First-principles data

compound  space group  system  functional  remark  result  expt.
SmBiW2O9  Pnma, #62  on the r2SCAN structure  HISS  4f levels left out  calculated min. direct gap 5.16 eV  -
tetragonal YLF  -  -  DFT-LDA  -  calculated bandgap energy 8.1 eV  optical gap = 10.7 eV (single crystal, reflection spectra)
CoPS3  C2/m  -  r²SCAN+D4  -  calculated min. direct gap 0.89 eV  -
rock-salt calcium sulfide  Fm-3m, #225  -  r²SCANh  -  ω_max(Γ) with LO-TO splitting 354 cm⁻¹; longitudinal optical phonon frequency at the Γ point 354 cm⁻¹  zone-centre LO phonon = 342 cm⁻¹
hauerite (manganese disulfide)  -  -  RPBE  -  Mn spin magnetic moment ms 4.15 Bohr magnetons  ordered moment = 5 μB (for Mn, 4.2 K)
copper nitride  Pm-3m, #221  -  optB88-vdW  the highest polar mode's  Γ-point TO mode frequency 634 cm⁻¹  -
B2 RhGa  -  -  HSE  -  volume 13 Å³ per atom  volume = 13.55 Å³/atom (diffraction)
Bi2Ga4O9  Pbam  -  r²SCANh  -  calculated min. direct gap 4.23 eV  band gap = 2.75 eV (powder)
rock-salt CsF  Fm-3m  -  revPBE+D3  -  ΔEf -2.7 eV per atom  formation enthalpy = -553 kJ/mol (298 K)
D8₈ Mn5Si3  -  -  vdW-DF3-opt2  -  ΔEf -0.3 eV per atom  formation enthalpy = -230.1 kJ/mol, or -0.29813 eV/atom
L12 Cu3Au  -  -  r²SCAN0  -  ΔEf -0.1 eV per atom  formation enthalpy = -26.8 kJ/mol, or -0.0694 eV/atom (L12)
tetragonal BiOCl  P4/nmm  on the r2SCAN+rVV10 structure  evGW0  -  calculated bandgap energy 4.2 eV  band gap = 3.3 eV (matlockite, indirect, approximate)
β-gallium(III) selenide  -  -  SCAN  -  calculated min. direct gap 1.52 eV  band gap = 1.98 eV (β, 300 K, electrical)
rutile titanium dioxide  -  -  HSE  -  volume 10 Å³ per atom  volume = 10.39 Å³/atom (diffraction)
rock-salt silver bromide  Fm-3m, #225  -  HSE06+D3  without LO-TO splitting  ω_max(Γ) 90 cm⁻¹  highest zone-centre phonon = 85 cm⁻¹ (25 K, far-infrared reflection)
C15 ZrCo2  Fd-3m, #227  -  BEEF-vdW  -  net spin moment 0.4 Bohr magnetons per atom  -
hausmannite (manganese(II,III) oxide)  -  -  BEEF-vdW  -  isotropic modulus of rigidity 42.6 GPa; effective isotropic Young modulus Y 113 GPa; isotropic Poisson ratio ν 0.329; C11 232 GPa; C12 74.8 GPa; C13 78.3 GPa  -
orthorhombic lead hafnate  Pbam, #55  -  HSE06+D3  -  ΔEf -2.6 eV per atom  -
monoclinic europium phosphate  -  -  r²SCAN  -  volume 12 Å³ per atom  volume = 11.57 Å³/atom (diffraction)
antifluorite Be2B  Fm-3m  -  rVV10  -  cell parameter a 4.565 angstrom  a = 4.663 Å (anti-fluorite, 298 K)
fergusonite LaNbO4  C2/c  -  PBE+D3  -  cell parameter a 7.402 angstrom; lattice constant b 11.550 angstrom; lattice parameter c 5.245 angstrom; lattice angle β 131.71 °  a = 7.358, b = 11.538, c = 5.213 Å (single crystal, single-crystal X-ray diffraction, on the paper's own axes)
dimolybdenum carbide  Pbcn, #60  -  r²SCAN-L  -  volume 13 Å³ per atom  -
chalcopyrite-type zinc germanium phosphide  -  -  revPBE  -  ω_max(Γ) with LO-TO splitting 374 cm⁻¹  -
Cs2HgSe2  Pbam  -  r²SCANh  -  calculated bandgap energy 2.9 eV  band gap = 2.9 eV (powder, diffuse reflectance)